Computed values

- rock-salt CaS (space group Fm-3m): revTPSS volume 23 Å³/atom; vs lab value: volume 23.03 Å³/atom (diffraction)
- α-magnesium bismuthide: LAK volume 29 Å³/atom
- triclinic BaPdI4O12 (space group P1, triclinic): DFT-PBEsol volume 16 Å³/atom; vs lab value: volume 16.60 Å³/atom (293 K, diffraction)
- spinel-type mercuric potassium cyanide: r²SCAN+D3 volume 24 Å³/atom; vs lab value: volume 23.61 Å³/atom (diffraction)